Simulation summary

formula	symmetry	system	method	V/N [Å3/atom]	observed
wurtzite BeO	-	+0.8% biaxial strain in the (10-10) plane	Tersoff (force field)	7.5	unstrained BeO (P63mc): volume 6.90 Å³/atom (diffraction)
monoclinic CoAs2	P21/c	-	optB88-vdW	16.1	volume 15.42 Å³/atom (diffraction)